Simulation summary

DFT-LDA gives cubic BN (under +1.5% shear between [110] and [001]) (remark: without LO-TO splitting) a highest phonon wavenumber at q = 0 (without LO–TO splitting) of 1097 1/cm. Measurements on unstrained BN (zinc blende, F-43m) find a highest zone-centre phonon of 1055 cm⁻¹ (UV Raman).
MACE-MPA-0 (machine-learned potential) predicts that rhombohedral Ti3Co4Zn [R-3m] (remark: without LO-TO splitting) has a highest phonon wavenumber at q = 0 (without LO–TO splitting) of 285 1/cm.
HSEsol predicts that AgZrZnSn [Pmmm] has a density of states N(E) averaged over approximately EF ± 0.2 eV of 0.266 states/eV per atom and an average electron speed at the Fermi level of 8.024 10⁵ m/s.
HSE gives monoclinic Rb4Sn3GeSb2Bi2 [Cm] a conduction-band effective mass of 0.12 m0.
r2SCAN+rVV10 gives orthorhombic HfIrRhNi [Pmmm] an average volume per atom of 14.3 Å³ per atom.
r²SCAN predicts that Nb5Ti [C2/m] has a mean distance between the titanium site and the 8 closest atoms of 2.873 Å.
r²SCAN predicts that tetragonal Ge5Se4Te [I4/mmm] has an average volume per atom of 23.2 Å³ per atom.
HSE06+BSE gives monoclinic GaAl3N4 [Pm] a n at 589 nm including e–h interaction of 2.203.
SCAN gives trigonal Mo3TiC2Sn2 [P3m1] (using the Nb3TiC2Sn2 cell parameters) a density of states N(E) averaged over approximately EF ± 0.2 eV of 0.549 states/eV per atom.
r²SCAN gives tetragonal FeCo2AlC [P4/mmm] (+1% biaxial strain parallel to (100)) a density of states N(E) averaged over approximately EF ± 0.2 eV of 0.449 states/eV per atom, a spin polarization near EF of -23.97 %, a maximum local spin moment of 2.183 μ_B, an E_strain of 2.952 meV/atom and a mean in-plane stress σ∥ (positive = tensile) of 4.199 GPa.
evGW0@r2SCAN predicts that MgAgGaSe3 [Cm] has a calculated minimum direct band gap of 1.656 eV.
MACE-MPA-0 (machine-learned potential) gives Mg3Zn4S5Se2 [R3m] (remark: without LO-TO splitting) a highest phonon wavenumber at q = 0 (without LO–TO splitting) of 358 1/cm.
SCAN predicts that trigonal CsNaAg2Se2 [P-3m1] has a calculated minimum direct band gap of 0.469 eV.
PET-OMat-S+D3(BJ) (machine-learned potential) predicts that rhombohedral Sc2YAl2N5 [R3m] (+3% biaxial strain parallel to (0001)) (remark: without LO-TO splitting) has a highest phonon wavenumber at q = 0 (without LO–TO splitting) of 664 1/cm.
GGA-PBEsol gives hexagonal RbBaBi [P63/mmc] a modulus of rigidity (Hill average) of 14.01 GPa, a Hill-averaged Young's modulus of 34.54 GPa, an elastic stiffness coefficient c11 of 41.44 GPa, an elastic stiffness coefficient c12 of 18.24 GPa, an elastic stiffness coefficient c13 of 9.41 GPa and an elastic stiffness coefficient c33 of 38.37 GPa.
HSE gives MgScCu4 [F-43m] (-1% uniaxial strain along [111]) a calculated VBM–CBM gap of 0.00 eV.